HSE06@PBE gives WMoSe3Te (space group No. 12) a calculated VBM–CBM gap of 1.0 eV.

r²SCAN predicts that rhodium ditelluride (0 0 1) (space group No. 205) (12.9 Å film) has a DOS within ~0.2 eV of EF of 0.465 states/eV per atom.

GGA-PBE predicts that HfZr3C3N (space group Amm2) has a mean C–neighbor distance (6 nearest neighbors) of 2.332 Å.

rev-vdW-DF2 gives a sheet of W2S3Se (space group Cm) (1 layer) (remark: doubtful) a valence band maximum below the vacuum level of 5.3 eV.

RPBE gives h-BN-type magnesium oxide (10-10) (18.1 Å film) (remark: doubtful: it includes the strain energy of another functional's geometry) a γ_surf of 0.9 J/m2. Measurements on MgO (Fm-3m) find a surface energy of 1.2 J/m² (experimental).

GGA-PBEsol gives MoRu (11-20) (space group No. 187) (9.6 Å film) a γ_surf of 3.0 J/m2.

GGA-PBE predicts that a neutral zinc-site vacancy (VZn) (site 2 of 2) in CdZn2O3 (space group No. 156) (24-atom cell, from the pure elements) has a defect formation enthalpy ΔHf of 5.5 eV.

HSE gives a 2D sheet of boron arsenide (space group No. 194) (4 layers) a calculated VBM–CBM gap of 0.4 eV. Measurements on bulk BAs (cubic (zinc blende), F-43m) find a band gap of 1.82 eV (single crystal, 300 K, UV-visible absorption).

MACE-MPA-0 (machine-learned potential) gives a neutral Te vacancy in HfSeTe (space group P3m1) (27-atom cell, from the pure elements) (remark: doubtful: it includes the strain energy of another functional's geometry) a defect formation enthalpy ΔHf of 1.8 eV.

DFT-LDA predicts that a neutral As-on-Sb antisite (site 3 of 3) in Al2AsSb (space group P1) (24-atom cell, from the pure elements) (remark: doubtful: it includes the strain energy of another functional's geometry) has a defect formation enthalpy ΔHf of -0.7 eV.

HSE06@PBE gives c-silicon (1 1 0) (11.5 Å film, hydrogen-capped) a valence band maximum below the vacuum level of 5.0 eV.

GGA-PBEsol predicts that a neutral germanium-site vacancy (VGe) in SiGe (space group No. 44) (under +1.2% of biaxial strain in the (110) plane, 32-atom cell, Si-rich) has a defect formation enthalpy ΔHf of 3.6 eV.

HSE gives PbCdSeTe (11-20) (space group No. 160) (8.5 Å film) an electron affinity (EA) of 3.6 eV.

GGA-PBE predicts that hR3-calcium disilicide (10-11) (16.1 Å film) (remark: doubtful: it includes the strain energy of another functional's geometry) has a γ_surf of 0.9 J/m2.

PBE+D3(BJ) gives substitutional chlorine on the selenium site (ClSe) (site 1 of 3) in W3MoS5Se3 (space group No. 156) (1 in 9) a unit-cell edge length a of 3.187 Å, a lattice constant c of 24.73 Å, a mean distance between the dopant and its 3 nearest neighbours of 2.504 Å and a change in cell volume per atom of -0.653 %.

PW91 gives ZnAl2 (10-10) (space group No. 164) (9.7 Å film) a calculated VBM–CBM gap of 0.0 eV.